SnPt2Pu2 (space group P4/mbm) by DFT (PBEsol) (remark: without LO-TO splitting) -> highest zone-center phonon 144 cm-1
Li2MgSiS4 (space group I-42m), on the lattice of MgLi2SiSe4 by hybrid DFT (HSE06) -> calculated band gap 3.7 eV
Ga2Ag3 (space group C2/m) by DFT (PBEsol) (remark: without LO-TO splitting) -> highest zone-center phonon 241 cm-1
CaAlCuS3 (space group Cmcm) by MACE-MPA-0 (machine-learned potential) -> lowest optical phonon at the zone centre (negative if imaginary) -82.73 cm⁻¹
BiSn2Ag6Pd3 (space group P3m1) by DFT (r2SCAN) -> density of states within about 0.4 eV of the Fermi level 0.298 states/eV per atom
PdW4 (space group Fmmm) by MACE-MPA-0 (machine-learned potential) (remark: without LO-TO splitting) -> highest zone-center phonon 178 cm-1
InRh7 (space group Fm-3m) by DFT (LDA) (remark: doubtful: it includes the strain energy of another functional's geometry) -> formation energy -0.1 eV/atom
VW3N5 (space group Cm) by DFT (LDA) -> calculated band gap 0.0 eV
ZrV3Co4Ge4 (space group Pm) by N12 -> volume 13 Å³/atom
Fe3Ta2Hf (space group P4/mmm), on the lattice of NbTa2Fe3 by PBEsol+DMFT -> largest lasting moment of a d shell in the paramagnet 0.782 μB, largest instantaneous moment of a d shell 1.830 μB, mass enhancement of the quasiparticles 1.928
cubic antiperovskite SnBa3O, +3% biaxial strain in the (001) plane by BLYP -> volume 36 Å³/atom [measured: unstrained SnBa3O (Pm-3m): volume = 32.34 Å³/atom (diffraction)]
Hg5Zn3Se4Te4 (space group Cm), P1 order with 50% unlike pairs by DFT (r2SCAN) -> energy relative to the Cm order with 58% unlike pairs 3.037 meV/atom
Ca3Al3Ge2NbO14 (space group P321) by DFT (PBEsol) (remark: doubtful) -> hole mass (harmonic mean over directions) 2.563 m_e
C24H56BiI9N4 (space group P-1), +3% uniaxial strain along [010], other dimensions held by hybrid DFT (HSE06) -> calculated smallest direct gap 2.907 eV, hole mass (harmonic mean over directions) 3.082 m_e, energy relative to the unstrained cell 0.049 meV/atom [measured: unstrained C24H56BiI9N4 (P-1): optical gap = 1.58 eV (absorption onset)]
C4Br6 (space group C2/m) by DFT (r2SCAN) -> calculated band gap 3.4 eV
PtSnTi2S8 (space group P3m1) by r2SCAN+rVV10 -> electron effective mass 0.92 m_e
SbGaO2Se (space group P4mm), -0.75% biaxial strain in the (001) plane by hybrid DFT (HSE06) -> strain normal to the (001) plane 0.591 %
hexagonal close-packed Lu, -1.5% uniaxial strain along [11-20] by DFT (r2SCAN) -> lattice constant c 5.462 Å, density 10.10 g/cm³, mean distance to the nearest neighbour 3.393 Å, shortest distance from Lu to its first shell of neighbours 3.393 Å, longest distance from Lu to its first shell of neighbours 3.504 Å, mean transverse strain 0.344 % [measured: unstrained Lu (P63/mmc): a = 3.505, c = 5.549 Å; unstrained Lu (hexagonal, P63/mmc): density = 9.841 g/cm³]
Al3Ni3PtCo (space group Amm2), +1% biaxial strain in the (010) plane by DFT (r2SCAN) -> density of states within about 0.2 eV of the Fermi level 0.593 states/eV per atom, energy relative to the unstrained cell 2.693 meV/atom, mean in-plane stress, positive in tension 3.559 GPa
Cu2Yb (space group Fd-3m), on the lattice of YbPt2 by DFT (PBEsol) (remark: 4f moments left out) -> largest spin moment on one atom 0.000 μB
GaNbTiHf (space group P4mm) by hybrid DFT (HSE06) -> elastic constant C13 94.51 GPa, elastic constant C33 167.4 GPa, elastic constant C44 77.55 GPa, Poisson's ratio (Hill average) 0.362
tetragonal GaAgS2, -1.6% biaxial strain in the (110) plane by DFT (r2SCAN) -> electron effective mass 0.18 m_e
half-Heusler CoVGe by WC -> electron effective mass 0.40 m_e
tetragonal WBaO4, -1.5% biaxial strain in the (001) plane by DFT (r2SCAN) -> volume 17 Å³/atom
Mg4Pt2GaGe (space group P-6m2) by MACE-MPA-0 (machine-learned potential) -> elastic constant C44 42.96 GPa, Poisson's ratio (Hill average) 0.281, longitudinal speed of sound in a polycrystal 4.503 km/s, transverse speed of sound in a polycrystal 2.486 km/s, elastic Debye temperature 315.3 K
r-Al2Ti by DFT (LDA) -> density of states within about 0.4 eV of the Fermi level 0.457 states/eV per atom
Mn2PdCu3Fe6 (space group P4/mmm) by PET-OMat-S (machine-learned potential) -> volume 12 Å³/atom
SnCu2S2Te (space group Imm2) by PBE0 -> calculated smallest direct gap 1.475 eV
NOCl (space group Pnma), at 2 GPa by HSE06+D3 -> volume 17 Å³/atom
In4AlSb5 (space group Cm) by hybrid DFT (HSE06) -> volume 34 Å³/atom
Cd3MgO4 (space group Cmmm), Immm order by r2SCAN+D4 -> energy relative to the Cmmm order 0.000 meV/atom
Fe13Ge3 (space group Pm-3m), +1.5% uniaxial strain along [110] by DFT (r2SCAN) -> density 8.137 g/cm³, mean distance to the nearest neighbour 2.479 Å, shortest distance from Fe to its first shell of neighbours 2.456 Å, longest distance from Fe to its first shell of neighbours 2.547 Å, mean transverse strain -0.646 %